First-principles data

monoclinic Cu2UP2O10 in #12 by PBEsol => calculated widest gap near the Fermi level 0.706 eV, calculated gap between filled and empty levels 0.500 eV
AuPS2, neutral S-on-P antisite in a sheet, 32-atom cell by MS0 => calculated widest gap near the Fermi level 1.366 eV, calculated gap between filled and empty levels 0.119 eV
orthorhombic Al2Ga5InN8 in #21 by MS-PBEl => calculated widest gap near the Fermi level 1.914 eV, calculated gap between filled and empty levels 1.914 eV
AsO2, freestanding sheet by HSEsol => calculated widest gap near the Fermi level 5.421 eV, calculated gap between filled and empty levels 5.421 eV
Cd5Se2Te3 in Cm, I substituting for Se, 1 in 6 by HSE06 (remark: doubtful: the k-mesh, or the interpolation on it, may be too coarse) => calculated widest gap near the Fermi level 1.225 eV [observed: undoped CdSe0.4Te0.6 (alloy): band gap 1.32 eV (minimum of gap versus composition)]
monoclinic Cs5Br3I2 in #12, neutral missing Br atom (VBr) (5-fold site), 30-atom cell by HISS => calculated widest gap near the Fermi level 4.398 eV, calculated gap between filled and empty levels 0.277 eV, net spin moment of the cell 1 μB, largest spin moment on one atom 0.028 μB
orthorhombic Si in #17, B at a substitutional site (BSi) (site 7 of 7), 1 in 36 by HSE06 => calculated widest gap near the Fermi level 1.159 eV, calculated gap between filled and empty levels 0.000 eV [observed: undoped Si (phase not stated): band gap 1.17 eV (minimum gap)]
tetragonal ZrO2 in #137 by HSE06 => calculated widest gap near the Fermi level 5.724 eV, calculated gap between filled and empty levels 5.724 eV [observed: band gap 5.8 eV (tetragonal)]
monoclinic Ga4PAs2Sb in #6, Se dopant on an As site (SeAs) (site 1 of 2), 1 in 8 by HSE06 => calculated widest gap near the Fermi level 0.457 eV, calculated gap between filled and empty levels 0.000 eV
Zn2SiO4-V, Nb dopant on a Si site (NbSi), 1 in 4 by HSE06 => calculated widest gap near the Fermi level 2.939 eV, calculated gap between filled and empty levels 0.773 eV, net spin moment of the cell 1 μB, largest spin moment on one atom 0.728 μB [observed: undoped Zn2SiO4 (willemite, R-3): band gap 5.4 eV]
rhombohedral GeBi2Te4 in #166, Y dopant on a Bi site (YBi), 25% Y by HSE06 => calculated widest gap near the Fermi level 1.044 eV, calculated gap between filled and empty levels 1.044 eV [observed: undoped GeBi2Te4 (trigonal, R-3m): band gap 0.19 eV]
monoclinic Zn2SSe in #8, Cl dopant on a S site (ClS) (site 1 of 3), 1 in 9 by PBEsol => calculated widest gap near the Fermi level 1.161 eV, calculated gap between filled and empty levels 0.000 eV
chalcopyrite ZnGeP2 in #122 by evGW0@r²SCAN => calculated widest gap near the Fermi level 1.688 eV, calculated gap between filled and empty levels 1.688 eV [observed: band gap 2.2 eV]
trigonal HgSnS2 in #164, Ge dopant on a Sn site (GeSn), 1 in 9 by HSE06 => calculated widest gap near the Fermi level 0.355 eV, calculated gap between filled and empty levels 0.355 eV
tetragonal NbLaO4 in #88, Ga dopant on a Nb site (GaNb), 1 in 8 by PBEsol => calculated widest gap near the Fermi level 3.866 eV, calculated gap between filled and empty levels 0.019 eV [observed: undoped NbLaO4 (monoclinic fergusonite, C2/c): band gap 4.35 eV (powder, UV-vis diffuse reflectance)]
cubic ZnCd3Se4 in #215, neutral interstitial Zn (Zn_{i}), 32-atom cell by GW (G₀W₀@r²SCAN) => calculated widest gap near the Fermi level 1.304 eV, calculated gap between filled and empty levels 1.304 eV
tetragonal MoCs2Cl4Br2 in #139, Rb dopant on a Cs site (RbCs), 1 in 8 by r2SCAN => calculated widest gap near the Fermi level 0.580 eV, calculated gap between filled and empty levels 0.200 eV
geikielite (TiMgO3) in #148, Na dopant on a Mg site (NaMg), 1 in 8 by HSE06 => calculated widest gap near the Fermi level 4.804 eV, calculated gap between filled and empty levels 0.000 eV, net spin moment of the cell 1 μB, largest spin moment on one atom 0.119 μB [observed: undoped TiMgO3 (geikielite, R-3): band gap 3.7 eV]
rhombohedral SnIn2SrO6 in #146 by PBEsol => calculated widest gap near the Fermi level 1.416 eV, calculated gap between filled and empty levels 1.416 eV
monoclinic Co2VNbGe2 in #6, Ir dopant on a Co site (Ir_{Co}) (site 1 of 8), 1 in 16 by HSE06 => calculated widest gap near the Fermi level 1.472 eV, calculated gap between filled and empty levels 1.472 eV
rhombohedral ScY3O6 in #148, S dopant on an O site (SO) (site 1 of 2), 8.33% S by HSE06 => calculated widest gap near the Fermi level 5.178 eV, calculated gap between filled and empty levels 5.178 eV
LiNiSO4F in P-1, neutral O interstitial, 32-atom cell by HSE06 => calculated widest gap near the Fermi level 4.737 eV, calculated gap between filled and empty levels 4.737 eV, net spin moment of the cell 0.000 μB, largest spin moment on one atom 1.789 μB
monoclinic Al6As5Sb in #6, neutral Sb antisite on the As site (SbAs) (site 5 of 5), 24-atom cell by r²SCAN0 => calculated widest gap near the Fermi level 2.311 eV, calculated gap between filled and empty levels 2.311 eV
monoclinic Zn6Se5Te in #8, neutral missing Zn atom (VZn) (site 5 of 6), 36-atom cell by PBEsol => calculated widest gap near the Fermi level 1.100 eV, calculated gap between filled and empty levels 0.000 eV
L-Mg2NF, As dopant on a N site (AsN), 1 in 10 by HSE06 => calculated widest gap near the Fermi level 3.078 eV, calculated gap between filled and empty levels 3.078 eV
orthorhombic V2Zn3O8 in #64 by BEEF-vdW => calculated widest gap near the Fermi level 2.759 eV, calculated gap between filled and empty levels 2.759 eV [observed: band gap 2.96 eV (powder, UV-vis absorption edge with integrating sphere)]
monoclinic AlCdAgTe3 in #8, Co dopant on an Al site (CoAl), 1 in 6 by HSE06+SOC (remark: doubtful: the cells may be in different spin or electronic states, so their differences needn't come from the stated change) => calculated widest gap near the Fermi level 0.871 eV
orthorhombic CaHfO3 in Pnma, N substituting for O (next to 2 Ca and 2 Hf), 1 in 24 by HSE06 => calculated widest gap near the Fermi level 2.806 eV, calculated gap between filled and empty levels 2.446 eV, net spin moment of the cell 1 μB, largest spin moment on one atom 0.712 μB
tetragonal LiOH in #129 by HSE06+D3(BJ) => calculated widest gap near the Fermi level 6.217 eV, calculated gap between filled and empty levels 6.217 eV
GeC in P3m1 by HSEsol => calculated widest gap near the Fermi level 2.612 eV, calculated gap between filled and empty levels 2.612 eV
orthorhombic Zn8S4Se3Te in #25, neutral S antisite on the Se site (SSe) (site 2 of 2), 32-atom cell by HSE06 => calculated widest gap near the Fermi level 1.917 eV, calculated gap between filled and empty levels 1.917 eV
Zn6S3Se2Te in P3m1, neutral O interstitial, 36-atom cell by GW (G₀W₀@PBEsol) => calculated widest gap near the Fermi level 1.469 eV, calculated gap between filled and empty levels 1.469 eV